According to r²SCAN, Nb7Zn6 [R-3m] has a B_0 of 164 GPa.

At the r²SCAN level, Mg4Ag5Cd [P4/mmm, No. 123] shows a B_0 of 74 GPa.

According to r²SCAN, Mo13Cr3 [Amm2, No. 38] has a B_0 of 228 GPa.

At the r²SCAN level, NbMo3B4 [Amm2, No. 38] shows a B_0 of 310 GPa.

At the r²SCAN level, Nb2Fe3Ir [P63/mmc] shows a B_0 of 197 GPa.

At the r²SCAN+rVV10 level, bixbyite lanthanum oxide shows a B_0 of 122 GPa. When La2O3 (P-3m1) is measured, the bulk modulus is 102 GPa (powder, high-pressure X-ray diffraction).

At the r²SCAN+U level, TiSnO4 [P-42_1m, No. 113] shows a B_0 of 220 GPa.

According to r²SCAN, RbK2ScV2O8 [P-3m1, No. 164] has a B_0 of 58 GPa.

At the r²SCAN+D4 level, β-zirconium nitride bromide shows a B_0 of 47 GPa.

At the PBEsol level, ZrRuSi [P-62m, No. 189] shows a B_0 of 207 GPa.

At the r²SCAN level, ScHfSn [P6_3/mmc, No. 194] shows a B_0 of 95 GPa.

At the r²SCAN level, Nb7Ru6B8 [P6/m, No. 175] shows a B_0 of 291 GPa.

According to r²SCAN, Ti6Nb17MoO36 [P1, No. 1] has a B_0 of 165 GPa.

According to r²SCAN, Er2MgCu2 [P4/mbm, No. 127] has a B_0 of 69 GPa.

According to r²SCAN, LaScNiP2 [P63mc] has a B_0 of 111 GPa.

According to r²SCAN, TlZnF3 [Pm-3m, No. 221] has a B_0 of 87 GPa.